SCAN predicts that GaPS2Se2 (C2) (remark: doubtful: it includes the strain energy of another functional's geometry) has a heat of formation of -0.42 eV atom⁻¹.
PBEsol gives ceria (CeO2) (Fm-3m) (+1.5% shear strain between [001] and [110]) a calculated direct band gap of 2.051 eV. In the lab, unstrained CeO2 (fluorite, Fm-3m) shows a smallest direct gap of 3.37 eV (powder, diffuse reflectance).
MACE-MPA-0+D3(BJ) (machine-learned potential) gives ZnAsSe2S (P-1) an isotropic shear modulus μ (Hill approximation) of 16.38 GPa, a polycrystalline Young's modulus (Hill) of 42.83 GPa and a ν (Hill average) of 0.307.
PBEsol predicts that Lu2MgGeO6 (R3) (at the lattice parameters of MgIn2GeO6) has a calculated direct band gap of 4.184 eV.
PBEsol gives Ag2CaSiSe2S2 (C2) an isotropic shear modulus μ (Hill approximation) of 11.21 GPa, a polycrystalline Young's modulus (Hill) of 31.00 GPa, an ω_max(Γ) of the simulation cell of 500.5 cm^-1, a CaAg2SiSe4–CaAg2SiS4 mixing energy (I222 endmembers as reference) of 5.263 meV/atom, a ν (Hill average) of 0.383 and a v_L (polycrystal) of 3.507 km s⁻¹.
PET-OMAD-S (machine-learned potential) gives LiNbO3-type ZnGeO3 (R3c) (-2% uniaxial strain along [11-20]) a V/N of 9.5 Å^3/atom.
r2SCAN predicts that MgNaBN2 (I-4m2) ([001] axis strained by -2.25%, remaining dimensions unchanged) has a minimum optical phonon frequency ω_min at the Γ point (imaginary modes negative) of 176.1 cm^-1, an average high-frequency dielectric constant of 2.918, a mean long-wavelength refractive index of 1.708 and a birefringence (n_e − n_o) of 0.204.
PBEsol gives ZnIrNb (P-62m) a density of states within about 0.2 eV of the Fermi energy of 0.825 states/eV per atom, an isotropic shear modulus μ (Hill approximation) of 79.88 GPa, a polycrystalline Young's modulus (Hill) of 214.5 GPa, an elastic tensor component C11 of 377.0 GPa, an elastic tensor component C12 of 189.3 GPa and an elastic tensor component C13 of 149.4 GPa.
r²SCAN+D3(BJ) predicts that ordered Ge0.5Sn0.5S1.5Se0.5 (Pm) has a V/N of 22.1 Å^3/atom.
LDA predicts that InCoTi2 (F-43m) has a V/N of 14.8 Å^3/atom.
LDA predicts that Mg2AgGaTe4 (I-42m) has a B_0 of 45 GPa.
PET-OMAD-S (machine-learned potential) predicts that CdCa4SrS6 (C2/m) has an isotropic shear modulus μ (Hill approximation) of 34.79 GPa, a polycrystalline Young's modulus (Hill) of 87.45 GPa, a ν (Hill average) of 0.257, a v_L (polycrystal) of 5.604 km s⁻¹, a polycrystalline transverse sound velocity of 3.207 km s⁻¹ and a θ_D^el of 375.1 K.
r2SCAN predicts that Ag2La2O5 (C2/m) (remark: without LO-TO splitting) has a maximum zone-center phonon frequency (no LO-TO splitting) of 556 cm^-1.
PBEsol gives GaInSb (P6_3/mmc) a heat of formation of 0.02 eV atom⁻¹.
r2SCAN predicts that GaInS2Te (Cc) has an electron band mass of 0.27 m_e.
AM05 predicts that stannite copper cadmium germanium selenide ([100] axis strained uniaxially by +0.8%) has an elastic strain energy of 0.172 meV/atom and a uniaxial stress (+ tensile, − compressive) of 0.291 GPa.
PBEsol predicts that HgAg2GeSe3Te (Cm) (under an applied pressure of 3 GPa) (remark: without LO-TO splitting) has a maximum zone-center phonon frequency (no LO-TO splitting) of 286 cm^-1.
r²SCAN+D3(BJ) gives VNa3O8 (I-42m) a V/N of 11.2 Å^3/atom.
PBEsol predicts that ordered Mg0.5Zn0.5S (Pna2_1) (ε_biax = +1% in the (001) plane) has an elastic strain energy of 1.483 meV/atom and a ⟨σ_∥⟩ (tension positive) of 1.129 GPa.
rVV10 gives methane (I-43m) (remark: doubtful: two programs disagree under rVV10) a V/N of 8.5 Å^3/atom.
BLYP predicts that KAgTiF6 (P312) (remark: doubtful) has an electron band mass of 6.02 m_e.
r2SCAN gives ordered Na0.5Li0.5AuF4 (C2/m) (remark: doubtful) a harmonic average of the effective mass of holes over crystal directions of 3.505 m_e.
GFN1-xTB (tight binding) gives ordered Sn0.375Ge0.375Si0.25 (Pmm2) a V/N of 26.7 Å^3/atom.
PBEsol predicts that Al4N3P (P-43m) (at 16 GPa) (remark: without LO-TO splitting) has a maximum zone-center phonon frequency (no LO-TO splitting) of 652 cm^-1.